DFT results

tetragonal LaNi2Si2 (space group I4/mmm, tetragonal) by DFT (r2SCAN) -> volume per atom 16.3 Å^3/atom
monoclinic Co2Ni2GeSi3 (space group Pm, monoclinic) by GFN1-xTB (tight binding) -> volume per atom 12.9 Å^3/atom
rhombohedral RhCo (space group R-3m, rhombohedral) by DFT (LDA) (remark: doubtful) -> volume per atom 11.8 Å^3/atom
orthorhombic WMoN2 (space group Imm2, orthorhombic), (010)-plane biaxial strain: +0.8% by DFT-PBEsol -> volume per atom 10.0 Å^3/atom
cubic Ba2BiTaO6 (space group Fm-3m), +0.8% biaxial strain in the (001) plane by PET-OMAD-S (machine-learned potential) -> volume per atom 15.9 Å^3/atom
trigonal Cd2Zn2S3Se (space group P3m1, trigonal), (0001)-plane biaxial strain: +0.5% by MACE-MPA-0 (machine-learned potential) -> volume per atom 24.2 Å^3/atom
diamond-cubic Sn, at 3 GPa by GFN1-xTB (tight binding) -> volume per atom 32.9 Å^3/atom; vs lab value: Sn (Fd-3m) at ambient pressure: volume = 34.19 Å³/atom (diffraction)
rhombohedral MgZn2O3 (space group R3, rhombohedral), at 5 GPa by rigid-ion Morse (force field) -> volume per atom 11.4 Å^3/atom
monoclinic Hf2TiVO8 (space group Cm, monoclinic) by PW91 -> volume per atom 13.5 Å^3/atom
rhombohedral CaAl2ZrO6 (space group R32, rhombohedral) by DFT-PBE -> volume per atom 10.2 Å^3/atom
cubic Mn (space group Im-3m, cubic) by rev-vdW-DF2 -> volume per atom 10.6 Å^3/atom; vs lab value: Mn (I-43m): volume = 12.21 Å³/atom (298 K, diffraction)
antifluorite Mg2Sn (space group Fm-3m), at 2 GPa by DFT-PBE -> volume per atom 25.4 Å^3/atom; vs lab value: Mg2Sn (Fm-3m) at ambient pressure: volume = 25.80 Å³/atom (diffraction)
tetragonal HfNbO4 (space group P-4m2, tetragonal) by DFT-PBEsol -> volume per atom 10.5 Å^3/atom
trigonal ScInN2 (space group P3m1, trigonal) by DFT-PBE -> volume per atom 15.3 Å^3/atom
hexagonal Lu2InGaO6 (space group P-6m2, hexagonal) by DFT (r2SCAN) -> volume per atom 12.9 Å^3/atom
trigonal Mg2Zn2S3Se (space group P3m1, trigonal) by DFT-PBEsol -> volume per atom 21.7 Å^3/atom
hexagonal SbVSe4 (space group P-6m2, hexagonal) by r²SCAN+rVV10 -> volume per atom 23.4 Å^3/atom
orthorhombic In3GaTe2Se2 (space group F222, orthorhombic), at 4.5 GPa by WC -> volume per atom 24.2 Å^3/atom
hexagonal-diamond Ge (space group P63/mmc, hexagonal) by DFT (LDA) -> volume per atom 22.3 Å^3/atom; vs lab value: Ge (Fd-3m): volume = 22.63 Å³/atom (298 K, diffraction)
tetragonal Ba2TiTaO6 (space group P4/mmm, tetragonal), +2.4% strain applied along the [001] axis by DFT (r2SCAN) -> volume per atom 13.5 Å^3/atom
rhombohedral Ag3AsSe3 (space group R3c, rhombohedral), at 6 GPa by DFT (r2SCAN) -> volume per atom 20.7 Å^3/atom; vs lab value: Ag3AsSe3 (R3c) at ambient pressure: volume = 23.06 Å³/atom (diffraction)
rutile MoO2 by MACE-MPA-0 (machine-learned potential) -> volume per atom 12.2 Å^3/atom; vs lab value: volume = 11.02 Å³/atom (diffraction)
orthorhombic Au7Ag (space group Pmmm, orthorhombic), -0.75% strain applied along the [001] axis by PBE+D3(BJ)+SOC -> volume per atom 17.1 Å^3/atom
Ag4Cu3Al (space group Pmm2), +3% biaxial strain in the (100) plane by EAM (force field) -> volume per atom 15.9 Å^3/atom
tetragonal In2AsSb (space group P-4m2, tetragonal) by MACE-MPA-0 (machine-learned potential) -> volume per atom 32.9 Å^3/atom
Cd3HgS3Se (space group P3m1) by Stillinger-Weber (force field) -> volume per atom 25.6 Å^3/atom
monoclinic WMoRu3Co3 (space group Pm, monoclinic) by DFT (r2SCAN) -> volume per atom 12.7 Å^3/atom
trigonal InGaAlP3 (space group P3m1, trigonal) by PET-OMat-S (machine-learned potential) -> volume per atom 22.7 Å^3/atom
B3 AlSb by MS2 -> volume per atom 29.3 Å^3/atom; vs lab value: volume = 28.86 Å³/atom (diffraction)
cubic In3GaAs4 (space group P-43m, cubic) by DFT-PBE -> volume per atom 28.1 Å^3/atom
tetragonal Ba2TiNbO6 (space group P4/mmm, tetragonal) by DFT-PBEsol -> volume per atom 13.1 Å^3/atom
hexagonal AgCuAl2 (space group P-6m2, hexagonal) by EAM (force field) (remark: doubtful: it relaxed to a cell whose proportions differ from the given one's by over 8%) -> volume per atom 15.6 Å^3/atom